orthorhombic MnFePtNi in Pmmm, No. 47 ((010) biaxial strain, ε_∥ = +2.4%, ε_⊥ = 0) was studied in PBE, where its magnetic moment per atom equals 1.8 Bohr magnetons per atom. hexagonal BiVSe4 in P-6m2, No. 187 was studied in PBE+D3(BJ), where its magnetic moment per atom equals 0.2 Bohr magnetons per atom. K2NaCrF6 in Fm-3m was studied in rSCAN, where its magnetic moment per atom equals 0.3 Bohr magnetons per atom. hexagonal Gd3MnAlS7 in P6_3, No. 173 was studied in PBE+U, where its magnetic moment per atom equals 0.0 Bohr magnetons per atom. Within PBEsol, Co3Ni3Sb2 in P4mm (+1% uniaxial strain along [100]) is found to have a magnetic moment per atom of 0.1 Bohr magnetons per atom. Within PBE, B35 iron germanide (+2.4% shear deformation between [0001] and [1-100]) is found to have a magnetic moment per atom of 0.7 Bohr magnetons per atom. Experiment gives unstrained FeGe (cubic B20, P213) a saturation moment per atom of 0.5 μB. Within PBEsol, tetragonal Mn2ZnAl in P4/mmm, No. 123 is found to have a magnetic moment per atom of 1.3 Bohr magnetons per atom. Within PBEsol, tetragonal LiCo4PBi2 in P4/mmm, No. 123 (remark: doubtful) is found to have a magnetic moment per atom of 0.0 Bohr magnetons per atom. Within PBEsol, monoclinic SrZrCo4As4 in C2/m, No. 12 (FM) is found to have a magnetic moment per atom of 0.3 Bohr magnetons per atom. C14 NbFe2 was studied in PBE, where its magnetic moment per atom equals 0.7 Bohr magnetons per atom. rhombohedral SbFeO3 in R3c, No. 161 was studied in WC (remark: not the ground state), where its magnetic moment per atom equals 1.0 Bohr magnetons per atom. Within r2SCAN, rhombohedral HfTi2Cr2N5 in R3m, No. 160 (remark: doubtful) is found to have a magnetic moment per atom of 0.4 Bohr magnetons per atom. Within PBEsol, orthorhombic MnFeNi2 in Imm2, No. 44 (biaxially strained by -1% in the (100) plane) is found to have a magnetic moment per atom of 0.0 Bohr magnetons per atom. Mo3Ni in Pm-3m (on the lattice of Fe3Ni) was studied in r2SCAN, where its magnetic moment per atom equals 0.0 Bohr magnetons per atom. Within PBE, cubic Cr4CN3 in Pm-3m, No. 221 (remark: not the ground state) is found to have a magnetic moment per atom of 1.0 Bohr magnetons per atom. Within rVV10, triclinic FeC2N2S2 in P-1, No. 2 is found to have a magnetic moment per atom of 0.0 Bohr magnetons per atom.